MACE-MPA-0 (machine-learned potential) run on ZrVCN (P4/mmm) finished: compression modulus = 266 GPa
PBEsol run on Fe2SeS (#26) finished: calculated density = 7.209 g/cc, avg. NN distance rNN = 2.185 Å, lattice parameter along the a axis = 3.310 Å, b lattice parameter = 5.949 Å, c lattice constant = 5.211 Å, avg. 1NN shell distance (Fe site) = 2.427 Å
r²SCAN run on Pb3Sn3STe5 (#47) finished: formation energy per atom = -0.37 eV atom⁻¹
PBE0 run on antifluorite Rb2S finished: calculated VBM–CBM gap = 3.88 eV
PBEsol run on hexagonal delafossite ScCuO2, at p = 3 GPa finished: electron band mass = 1.01 mₑ
r²SCAN run on FeAu4 (R-3m) finished: net spin moment = 0.64 Bohr magnetons per atom; vs experiment: FeAu4 (alloy, Fm-3m): saturation moment per atom = 0.52 μB (saturation magnetisation at 5 K)
PBE+D3 run on Lu2PBi (#166) finished: atomic volume = 24.6 Å³ per atom
SevenNet-l3i5 (machine-learned potential) run on cobalt platinum silicide Co3PtSi4 (#146) (remark: without LO-TO splitting) finished: maximum zone-center phonon frequency (no LO-TO splitting) = 388 1/cm
PET-OMAD-S (machine-learned potential) run on TiVGa5 intermetallic (#26), -1% (010) biaxial strain finished: strain energy per atom = 2.237 meV atom⁻¹, mean in-plane stress σ∥ (positive = tensile) = -2.359 GPa
PBEsol run on MnPtPdNi intermetallic (#47) finished: DOS near EF (about ±0.2 eV) = 0.947 states/eV per atom, mean carrier speed at the Fermi energy = 3.083 10⁵ m/s, degree of spin polarisation around EF = 7.07 %, maximum spin magnetic moment on a single atom = 3.414 Bohr magnetons
PBE run on K2Br3 (R-3c) (remark: doubtful: it relaxed to a cell whose proportions differ from the given one's by over 8%) finished: atomic volume = 40.8 Å³ per atom
PBE+D3(BJ) run on LuAsSe2Te2 (#187) finished: formation energy per atom = -0.53 eV atom⁻¹
PBE+D3(BJ) run on rhenium vanadium sulfide ReVS4 (#164) finished: formation energy per atom = -0.72 eV atom⁻¹
PBE run on calcium thallium indium nitride CaTlInN2 (#8) finished: harmonic mean of the directional hole effective masses = 0.532 mₑ
PBEsol run on gallium aluminum nitride GaAlN2 (#156) finished: lattice parameter along the a axis = 3.147 Å, c lattice constant = 15.28 Å, calculated density = 4.740 g/cc, avg. NN distance rNN = 1.911 Å
PET-OMat-S (machine-learned potential) run on GeSc2S2Te2 (#44) finished: softest optical mode frequency at q = 0 (negative if unstable) = -116.7 1/cm